DFT results

| crystal | space group | case | functional | remark | result | lab value |
|---|---|---|---|---|---|---|
| LaMnBiO₆ | P312 | - | PBEsol+SOC | not the ground state | largest on-site spin moment 2.647 μB; max. abs. orbital moment on a single atom 0.025 μB | - |
| CaVZnF6 | P312 | on the lattice of SrVZnF6 | ωB97X | - | largest on-site spin moment 2.701 μB | - |
| Ba₂OsBiO₆ | R3̄ | uniaxial strain ∥ [11̄00]: -0.75% | LDA | not the ground state | largest on-site spin moment 1.784 μB | - |
| V₃O₄ | I4/mmm | - | HSE06 | doubtful | largest on-site spin moment 2.062 μB | - |
| MnTe | Cmc21 | - | MN15-L | - | largest on-site spin moment 4.521 μB | MnTe (NiAs type, P63/mmc): ordered moment 5 μB (for Mn) |
| Ba₂Er₂O₅ | C2/m | +1.5% (010) biaxial strain | r2SCAN | - | largest on-site spin moment 2.927 μB | - |
| VMoSe₂Te₂ | P6̄m2 | - | EV93 | - | largest on-site spin moment 1.040 μB | - |
| GdSeF | P4/nmm | on the lattice of GdSF | PBEsol | - | largest on-site spin moment 6.878 μB | - |
| CuSiO₃ | Pmma | +3% [010] uniaxial strain, lateral dimensions fixed | LDA+U | not the ground state | largest on-site spin moment 0.699 μB | - |
| MnO₂ | Pnnm | pressurized to 4.5 GPa | HSE06 | doubtful | largest on-site spin moment 2.706 μB | MnO2 (P42/mnm) at ambient pressure: ordered moment 2.34 μB (for Mn) |
| AgMnInTe₃ | P1 | -1.5% (100) biaxial strain | HSE06 | - | largest on-site spin moment 4.451 μB | - |
| AgCuF₆ | R3̄ | -1.2% (112̄0) biaxial strain | r2SCAN+D4 | - | largest on-site spin moment 1.083 μB; ΔE vs. the undeformed cell 1.176 meV atom⁻¹; mean biaxial stress (tension positive) -1.306 GPa | - |
| Ba₂LaRuO₆ | R3̄ | +0.75% (0001) biaxial strain | LDA | not the ground state | largest on-site spin moment 1.841 μB | unstrained Ba2LaRuO6 (P-1): ordered moment 1.96 μB (powder, for Ru, neutron diffraction) |
| Cu₂CoCrO₄ | C2/m | +2.4% (001) biaxial strain | PBEsol+SOC | - | largest on-site spin moment 2.680 μB; max. abs. orbital moment on a single atom 0.029 μB | - |
| ZnCrF6 | R-3 | - | PBEsol+U | - | largest on-site spin moment 1.991 μB | - |
| CeNiO3 | R-3c | - | HISS | - | largest on-site spin moment 1.719 μB | - |
| Cu₂MnSiSe₄ | I4̄2m | +1.6% biaxial (001) strain at constant perpendicular cell length | PBEsol | - | largest on-site spin moment 4.225 μB; ΔE vs. the undeformed cell 5.143 meV atom⁻¹; mean biaxial stress (tension positive) 2.367 GPa | - |
| rutile VO₂ | - | uniaxial strain ∥ [110]: +1% | HSE06 | - | largest on-site spin moment 0.890 μB; ΔE vs. the undeformed cell 1.448 meV atom⁻¹; applied uniaxial stress (σ > 0 for tension) 4.716 GPa | - |
| CuGeF₆ | P1̄ | - | PBEsol+SOC | - | largest on-site spin moment 0.744 μB; max. abs. orbital moment on a single atom 0.099 μB | - |
| CsNdS₂ | P6₃/mmc | pressurized to 2 GPa | Hartree-Fock | - | largest on-site spin moment 3.010 μB | - |
| Pr₂AlNiO₆ | R3̄ | - | r2SCAN | - | largest on-site spin moment 1.673 μB | - |
| MnTiF₆ | Fm3̄m | - | WC | - | largest on-site spin moment 4.426 μB | - |
| MnAlF₅ | Immm | - | r2SCAN | - | largest on-site spin moment 4.363 μB | MnAlF5 (phase not stated): ordered moment 4.05 μB (for Mn, 1.2 K) |
| Ti₃Cu | Fm3̄m | - | r2SCAN+SOC | - | largest on-site spin moment 1.432 μB; max. abs. orbital moment on a single atom 0.014 μB | - |
| CoMnO₃ | R3 | - | PBEsol | doubtful: a reported test of magnetic order or of stability may not show what is said of it | largest on-site spin moment 2.028 μB | - |
| RbCrS₂ | R3m | - | PBEsol | - | largest on-site spin moment 2.846 μB | - |
| Ba2SrMn2O8 | R-3m | - | PBEsol | - | largest on-site spin moment 1.436 μB | - |
| TlFeB₂O₆ | R3̄ | - | DSH | not the ground state | largest on-site spin moment 4.423 μB | - |
| ZrVBr6 | P-31m | - | rVV10 | - | largest on-site spin moment 2.384 μB | - |
| γ-Ni₂SiO₄ | - | -1.5% (111) biaxial strain | TPSS | - | largest on-site spin moment 1.606 μB | unstrained Ni2SiO4 (Pnma): ordered moment 2.08 μB (for Ni, 2 K, neutron powder diffraction) |
| GdCuO2 | P63/mmc | -3% biaxial strain in the (0001) plane | LDA+U | - | largest on-site spin moment 6.852 μB | - |
| Rb₂VCl₃F | Immm | uniaxial strain ∥ [001]: +0.8% | HSE06 | not the ground state | largest on-site spin moment 2.436 μB; ΔE vs. the undeformed cell 0.206 meV atom⁻¹; applied uniaxial stress (σ > 0 for tension) 0.312 GPa | - |